Calculated properties

fcc Co, at a pressure of 10 GPa; GGA-PBEsol; lattice constant a: 3.434 Å; density: 9.668 g/cm³; mean distance to the nearest neighbour: 2.428 Å; shortest distance from Co to its first shell of neighbours: 2.428 Å; longest distance from Co to its first shell of neighbours: 2.428 Å; change in volume: -3.570 %; vs experiment: Co (face-centred cubic, Fm-3m) at ambient pressure: a = 3.546 Å (300 K, powder X-ray diffraction); Co (fcc, Fm-3m) at ambient pressure: density 8.8 g/cm³ (298 K)
Ti2Ga [P6_3/mmc, #194], at a pressure of 7.5 GPa; GGA-PBE; volume: 15.5 Å³ per atom; vs experiment: Ti2Ga (P63/mmc) at ambient pressure: volume 16.15 Å³/atom (diffraction)